## boron monophosphide in #187
r2SCAN meta-GGA results
electronic DOS in a window of about ±0.2 eV centered on the Fermi energy: 0.274 states/eV per atom
average band velocity magnitude at E_F: 15.43 10⁵ m/s
energy relative to zinc blende: 1481 meV per atom

## NaH in Fm-3m, at 6 GPa
DFT (PBEsol) results
polycrystalline shear modulus in the Voigt-Reuss-Hill approximation: 28.67 GPa
E_Hill: 70.89 GPa
elastic stiffness constant C11: 91.88 GPa
elastic stiffness constant C12: 21.26 GPa
elastic stiffness constant C44: 24.93 GPa

## NbW3 in #221
DFT (PBE) results
remark: without LO-TO splitting
top zone-centre optical mode: 221 cm^-1

## disodium telluride in #225
PET-OMAD-S (machine-learned potential) results
polycrystalline shear modulus in the Voigt-Reuss-Hill approximation: 9.51 GPa
E_Hill: 24.46 GPa
elastic stiffness constant C11: 30.91 GPa
elastic stiffness constant C12: 13.19 GPa
elastic stiffness constant C44: 9.97 GPa
VRH Poisson's ratio: 0.286

## BeZnS2 in P-4m2, -0.5% uniaxial strain along [100]
PET-OMat-S (machine-learned potential) results
mean atomic volume: 17.1 Å3/atom

## rock-salt magnesium sulphide in #225, +3% uniaxial deformation along [110], cell otherwise fixed
r2SCAN meta-GGA results
energy relative to the unstrained structure: 7.350 meV per atom
uniaxial stress (+ tensile, − compressive): 4.340 GPa

## CNNaO in #160, +1.5% (0001) biaxial strain, out-of-plane dimension fixed
mBJ results
m_h* (harmonic average over directions): 3.485 m0

## CaP2Pb2 in #164
DFT (PBEsol) results
remark: without LO-TO splitting
top zone-centre optical mode: 282 cm^-1

## Nb2MoCN2 in P-6m2
DFT (PBEsol) results
elastic stiffness constant C33: 754.9 GPa
elastic stiffness constant C44: 201.5 GPa
orientationally averaged unscreened plasma frequency: 2.952 eV
unscreened plasma energy in the basal plane: 3.497 eV
free-carrier plasma energy in the c direction: 1.302 eV
ρ_0λ averaged over transport directions: 19.80 10⁻¹⁶ Ω m²

## body-centered cubic molybdenum
rev-vdW-DF2 results
electronic DOS in a window of about ±0.4 eV centered on the Fermi energy: 0.652 states/eV per atom

## osmium in #194
DFT (PBEsol) results
electronic DOS in a window of about ±0.2 eV centered on the Fermi energy: 0.588 states/eV per atom
average band velocity magnitude at E_F: 8.015 10⁵ m/s
orientationally averaged unscreened plasma frequency: 8.566 eV
unscreened plasma energy in the basal plane: 8.051 eV
free-carrier plasma energy in the c direction: 9.514 eV
ρ_0λ averaged over transport directions: 5.524 10⁻¹⁶ Ω m²

## fluorite-type platinum dialuminide in #225, +1.5% (110) biaxial strain
PET-OMAD-S (machine-learned potential) results
lowest zone-center optical phonon frequency (negative if imaginary): 227.2 cm^-1

## B20 PtAl in P213, at 7.5 GPa
DFT (PBEsol) results
incompressibility: 239 GPa

## ZrSiC2 in R3m, +2.25% uniaxial strain along [0001], other dimensions held
PBEsol+SOC results
m_h* (harmonic average over directions): 0.724 m0

## As2B3Bi in #156, at the lattice parameters of B3As2Sb
r2SCAN meta-GGA results
computed minimum direct band gap: 0.963 eV

## CdSiSr in #187
DFT (PBEsol) results
lowest zone-center optical phonon frequency (negative if imaginary): 93.63 cm^-1
e-ph resistivity at 300 K (I ∥ ab): 51.85 μΩ·cm
c-axis electron-phonon resistivity at 300 K: 82.82 μΩ·cm
λ: 0.453
electron mean free path at 300 K: 4.919 nm

## AgScSe2 in #164, +1.5% (0001) biaxial strain, out-of-plane dimension fixed
B3LYP results
computed minimum direct band gap: 2.328 eV

## zinc-blende aluminium phosphide, -1.5% (001) biaxial strain
DFT (PBEsol) results
density ρ: 2.391 g/cm³
⟨d_NN⟩: 2.356 Å
shortest bond length from Al to its first coordination sphere: 2.356 Å
maximum distance from Al to its first-shell neighbors: 2.356 Å
relative change in the (001) interplanar spacing: 1.517 %
lab value: unstrained AlP (cubic, F-43m): density = 2.4 g/cm³ (300 K)

## 3C-carborundum in #216, under 10 GPa pressure
DFT (PBEsol) results
computed minimum direct band gap: 4.504 eV
lab value: SiC (cubic, F-43m) at ambient pressure: smallest direct gap = 6.0 eV (300 K)

## sodium azide in #12
GW (G₀W₀@LDA) results
computed VBM–CBM gap: 7.30 eV

## Cu in Fm-3m
DFT (PBEsol) results
mean atomic volume: 11.4 Å3/atom
lab value: volume = 11.58 Å³/atom (diffraction)

## beta-silver bismuth diselenide
DFT (PBEsol) results
lowest zone-center optical phonon frequency (negative if imaginary): 69.32 cm^-1

## Ba2BrCuO2 in #166
PET-OMAD-S (machine-learned potential) results
remark: without LO-TO splitting
top zone-centre optical mode: 640 cm^-1

## BeHgS2 in #160
PET-OMat-S (machine-learned potential) results
polycrystalline shear modulus in the Voigt-Reuss-Hill approximation: 28.00 GPa
E_Hill: 73.11 GPa
elastic stiffness constant C11: 86.19 GPa
elastic stiffness constant C12: 38.13 GPa
elastic stiffness constant C13: 45.58 GPa
elastic stiffness constant C33: 157.6 GPa

## lithium niobite in #194, under 4 GPa pressure
DFT (PBEsol) results
volumetric strain: -2.416 %

## B1 hafnium mononitride
r2SCAN meta-GGA results
bulk resistivity at room temperature: 15.9 μΩ·cm
lab value: resistivity = 33 μΩ cm (295 K, handbook value)

## Cd2SSe in #115, -2.4% (001) biaxial strain
DFT (PBE) results
electron effective mass: 0.08 m0

## Ba3Sr5 in I4/mmm
PET-OMAD-S (machine-learned potential) results
polycrystalline shear modulus in the Voigt-Reuss-Hill approximation: 5.59 GPa
E_Hill: 14.10 GPa
ω_max(Γ) of the simulation cell: 96.03 cm^-1
mixing enthalpy (reference states: Sr and Ba, both in space group Fm-3m): 6.531 meV per atom
VRH Poisson's ratio: 0.260
longitudinal sound speed in the polycrystalline material: 2.314 km s⁻¹

## β-zirconium chloronitride, under 4.5 GPa pressure
PBE+D3(BJ) results
remark: without LO-TO splitting
top zone-centre optical mode: 620 cm^-1
lab value: ZrNCl (R-3m) at ambient pressure: highest zone-centre phonon = 605 cm⁻¹ (Raman scattering)

## CCdTi3 in #221
DFT (PBEsol) results
remark: without LO-TO splitting
top zone-centre optical mode: 674 cm^-1

## hexagonal close-packed aluminium
r2SCAN meta-GGA results
mean atomic volume: 16.0 Å3/atom
lab value: Al (Fm-3m): volume = 16.41 Å³/atom (diffraction)

## NbW in P4/mmm, 3 + 3 superlattice
DFT (PBEsol) results
bulk resistivity at room temperature: 6.5 μΩ·cm